| formula | symmetry | case | experimental value | functional | remark | mean atomic volume [Å3/atom] |
|---|---|---|---|---|---|---|
| NaHCl₂ | Pnnm | - | - | optB88-vdW | - | 20.8 |
| ScAuS₂ | R3̄m | - | - | LDA | - | 21.3 |
| SnSi3 | P-3m1 | - | - | PET-OMAD-S (machine-learned potential) | - | 23.2 |
| Ba6HfO8 | Fm-3m | - | - | PBEsol | - | 20.2 |
| anatase HfO₂ | - | under uniaxial strain of -2% in the [001] direction | unstrained HfO2 (P21/c): volume 11.53 Å³/atom (diffraction) | PBEsol | - | 13.6 |
| Ga₂CuTi | P4/mmm | - | - | PBEsol | - | 14.0 |
| FeInNAs | R3m | - | - | LDA | doubtful | 15.3 |
| La2Rh | R-3m | -1.6% biaxial strain in the (0001) plane | - | LDA | doubtful: it relaxed to a cell whose proportions differ from the given one's by over 8% | 28.1 |
| La3AlC | Pm-3m | - | - | N12-SX | - | 28.7 |
| CoMoEuP₂ | I4̄m2 | - | - | PBEsol | - | 16.1 |
| PdTa₅ | Cmmm | - | - | TM | - | 17.3 |
| ordered Sb₂S₀.₅Se₀.₅Te₂ | Pm | - | - | PET-OMAD-S+D3(BJ) (machine-learned potential) | - | 27.4 |
| VTi₃C₂As₂ | P3m1 | - | - | r2SCAN+D3(BJ)+SOC | - | 12.6 |
| Bi₂EuK₃S₆ | C2/m | - | - | PBEsol | - | 26.5 |
| eta-Hf₃N₂ | - | - | - | r2SCAN | - | 13.9 |
| WMoZrO₈ | P3m1 | - | - | rVV10 | doubtful: it relaxed to a cell whose proportions differ from the given one's by over 8% | 16.0 |
| rock-salt ScN | Fm3̄m | under uniaxial strain of +1.5% in the [111] direction | unstrained ScN (Fm-3m): volume 10.94 Å³/atom (diffraction) | HSE06 | - | 11.4 |
| HgAg₂GeS₃Te | Cm | biaxial ε∥ = +1.5%, (001) plane | - | HSE06 | - | 25.5 |
| GaBAs₂ | P3m1 | biaxial ε∥ = -1.2%, (0001) plane | - | SCAN | - | 17.6 |
| TaYO₄ | I4₁/amd | - | TaYO4 (P2/c): volume 12.21 Å³/atom (diffraction) | r2SCAN | - | 14.7 |
| delafossite CuLaO₂ | R3̄m | - | volume 18.10 Å³/atom (diffraction) | r2SCAN | - | 18.1 |
| Ni₂ScSi | P6₃/mmc | - | - | PET-OMat-S (machine-learned potential) | - | 13.8 |
| In₂Pt₃Sr | P6/mmm | - | - | mBEEF | - | 20.4 |
| Sr₂CAs₂ClBr | Cm | - | - | PBEsol | - | 28.4 |